We ran DFT (PBEsol) on the (001) surface of NpS (Fm-3m) (13.5 Å film) and found that its surface energy is 1.09 J/m2.
In the lab, GdNbO4 (C2/c) shows b = 11.09 Å (diffraction, on the paper's own axes). When GdNbO4 (C2/c) is calculated with DFT (PBEsol), the a-axis length is 7.053 Å, the lattice parameter b is 11.03 Å and the c is 5.083 Å.
When a (010) film of LaRu2B2 (about 9 Å thick, with Y for the outermost La) is calculated with r2SCAN meta-GGA, the work function is 4.19 eV.
We ran PBEsol+SOC on the (110) surface plane of TaNbCrRu (P4mm, #99) (4.4 Å thin film) and found that its density of states within about 0.2 eV of the Fermi energy is 1.216 states/eV per atom, its highest spin magnetic moment among all atomic sites is 1.442 μ_B and its largest orbital moment magnitude on any atom is 0.036 μ_B.
We ran r2SCAN meta-GGA on the neutral Te vacancy (next to 1 Mo and 2 Zr) in a sheet of ZrMo2Se4Te2 (27-atom simulation cell) and found that its density of states within about 0.4 eV of the Fermi energy is 0.394 states/eV per atom.
In experiments on BeGeN2 (Pmc21), the band gap is 4.9 eV (powder, diffuse reflectance). When BeGeN2 (Pna2_1, #33) is calculated with WC, the computed minimum direct energy gap is 3.691 eV.
When B substituting for P (next to 4 Sc, 4 Ti and 1 Zr) in ScZrTi2P2 (I4mm, #107) (1 out of 10) is calculated with HSE12s, the density of states within about 0.4 eV of the Fermi energy is 0.630 states/eV per atom.
Experiment gives GaAs (F-43m) an ionisation energy of 5.23 eV ((100) face, c(4x4) reconstructed surface, UPS). When the (100) surface plane of GaAs (P4_2/mnm, #136) (17.3 Å thin film) is calculated with r2SCAN meta-GGA, the ionization potential (IP) is 5.28 eV.
When Hf3MnRu2 (P4/mmm) is calculated with vdW-DF2, the density of states within about 0.4 eV of the Fermi energy is 0.604 states/eV per atom and the highest spin magnetic moment among all atomic sites is 0.001 μ_B.
We ran DFT (PBEsol) on PbCd3S4 (Cm, #8) and found that its hole conductivity effective mass (directional harmonic mean) is 0.767 m0.
When the (10-10) surface of Hf3Ir3GaGe2 (P-62m) (16.9 Å film) is calculated with DFT (PBEsol), the surface energy is 2.65 J/m2.
When Mn substituting for Zr in Zr4Co7Ge6 (Im-3m, #229) (12.5% Mn doping) is calculated with r2SCAN meta-GGA, the ⟨d⟩ from the doped site to its 12 NNs is 2.737 Å.
When the (101) surface of CaNi2Cu4 (I4/mmm) (3.8 Å film) is calculated with HSE06 hybrid DFT (remark: doubtful), the work function is 4.65 eV.
We ran SevenNet-l3i5 (machine-learned potential) on a neutral O self-interstitial in LaIrSbO6 (P312, #149) (relative to the pure elements, supercell of 27 atoms) and found that its defect formation energy is 1.19 eV.
When Fr2AgBiCl6 (Fm-3m, #225) is calculated with r2SCAN meta-GGA, the a-axis length is 10.86 Å.
When the (110) surface plane of Ba2CdAsBi (Cmc2_1, #36) (18.3 Å thin film) is calculated with HISS, the conduction band minimum below the vacuum level is 1.97 eV.
We ran HSE06 hybrid DFT on the (100) surface of GdVO3 (Pnma) (5.6 Å film) (remark: not the ground state) and found that its ionization potential (IP) is 4.26 eV.
We ran rVV10 on Ag substituting for Ge (site 4 of 4) in Ge4SSe3 (P2_1, #4) (1 out of 16) (remark: doubtful: this method may have relaxed the cell to another structure than the given one) and found that its energy of substitution is 1.06 eV.
When the (11-20) surface plane of LaNi2In (R-3m, #166) (4.4 Å thin film) is calculated with DFT (PBEsol), the computed electronic band gap is 0.00 eV.
We ran mBEEF on the (110) surface of ZrPdAg (I4mm) (9.8 Å film) and found that its density of states within about 0.2 eV of the Fermi energy is 0.568 states/eV per atom.
When Se substituting for Sb (site 1 of 3) in Ga4AlSb5 (I-4m2, #119) (1 out of 15) is calculated with PET-OMat-S (machine-learned potential), the energy of substitution is -0.50 eV.
When FeAl5 (Pmma, #51) is calculated with HSE06 hybrid DFT, the density of states within about 0.4 eV of the Fermi energy is 0.217 states/eV per atom.
We ran DFT (PBEsol) on LaSc2Ni (P4/mmm, #123) (remark: without LO-TO splitting) and found that its maximum zone-center phonon frequency (no LO-TO splitting) is 236 cm⁻¹.
When Se substituting for S (site 1 of 4) in Zr2TiVS8 (P-3m1) (1 in 24) is calculated with BEEF-vdW (remark: doubtful: the cells may differ in a second way, such as a distortion that only some of them made, so their differences needn't come from the stated change), the net spin magnetisation per cell is 3.006 μ_B and the highest spin magnetic moment among all atomic sites is 1.140 μ_B.